We ran DFT (PBEsol) on M'-type TaLuO₄ and found that its computed band gap E_g is 4.0 eV.
When TaCsAsPO₈ (Cm, monoclinic) is calculated with DFT-LDA, the computed band gap E_g is 3.5 eV.
When the (110) surface of La4YAu5 (P4/mmm) (10.4 Å film) is calculated with r2SCAN meta-GGA, the computed band gap E_g is 0.0 eV.
We ran HSE06 hybrid DFT on NiIr₂Ge₄ (C2/m, monoclinic) and found that its computed band gap E_g is 0.0 eV.
We ran HISS on Sn₂Ni₃Cu₂ (010) (Cm, monoclinic) (9.7 Å thin film) and found that its computed band gap E_g is 0.0 eV.
We ran mTASK on Pt₂Mg₅ (001) (C2/c, monoclinic) (11.2 Å thin film) and found that its computed band gap E_g is 0.0 eV.
When Zr2NiCu (P21/m) is calculated with HSE06 hybrid DFT, the computed band gap E_g is 0.0 eV.
When Co₂CaBP (100) (I4mm, tetragonal) (7.2 Å thin film) is calculated with DFT-LDA, the computed band gap E_g is 0.0 eV.
We ran LAK on Ni₂KSe₂ (I4/mmm, tetragonal) and found that its computed band gap E_g is 0.0 eV. In experiments on Ni2KSe2 (I4/mmm), the band gap is 0 eV (metallic, no gap).
We ran SCAN on SnSrTeO₆ (P312, trigonal) and found that its computed band gap E_g is 3.4 eV.
When the (110) surface of V3Mo2Rh (P4/mmm) (6.4 Å film) is calculated with HSE12, the computed band gap E_g is 0.0 eV.
We ran optB88-vdW on PdPt₂Ni₂Ru (I4̄m2, tetragonal) and found that its computed band gap E_g is 0.0 eV.
We ran HSE06 hybrid DFT on Cu₂NiBa (112̄0) (R3m, rhombohedral) (8.3 Å thin film) and found that its computed band gap E_g is 0.0 eV.
We ran BLYP on LiS (Fmmm, orthorhombic) and found that its computed band gap E_g is 1.5 eV.
When BiAg₂Ca₄SbS₈ (C2/m, monoclinic) is calculated with PBE0, the computed band gap E_g is 2.5 eV.
We ran HSE06 hybrid DFT on Ga₃NP₂ (010) (Imm2, orthorhombic) (16.4 Å thin film) and found that its computed band gap E_g is 1.1 eV.